DFT results

At the SCAN level, NaCl-type MgTe (at 0.5 GPa) shows a volume of 26.0 Å³ per atom. Experimentally, MgTe (P63mc) at ambient pressure has a volume of 32.42 Å³/atom (diffraction).

According to SCAN, tetragonal ordered In0.4Al0.6P (space group I-4m2) (at 1 GPa) has a volume of 22.0 Å³ per atom.

At the MS1 level, tetragonal TiNbAu (space group P4/nmm) shows a volume of 17.0 Å³ per atom.

According to r2SCAN meta-GGA, trigonal BaSn2 (space group P-3m1) has a volume of 35.9 Å³ per atom. In the lab, it shows a volume of 34.65 Å³/atom (293 K, diffraction).

According to DFT-LDA, monoclinic CaAuO2 (space group C2/m) has a volume of 13.3 Å³ per atom.

At the DFT (PBEsol) level, monoclinic VReSb4 (space group Cm) shows a volume of 20.4 Å³ per atom.

According to GFN1-xTB (tight binding), trigonal GeSi2 (space group P3m1) has a volume of 22.7 Å³ per atom.

According to rVV10, tetragonal BeCdSe2 (space group P-4m2) has a volume of 23.2 Å³ per atom.

At the r2SCAN+rVV10 level, monoclinic Mg6Ti2NbPb3 (space group C2/m) shows a volume of 20.3 Å³ per atom.

According to r2SCAN meta-GGA, tetragonal Cs2Li2SeTe (space group P4mm) has a volume of 32.2 Å³ per atom.

According to DFT (PBEsol), tetragonal YScV2O8 (space group I-4) has a volume of 11.0 Å³ per atom.

According to DFT-LDA, monoclinic CsRbK2I4 (space group P2/m) (at 2 GPa) has a volume of 39.7 Å³ per atom.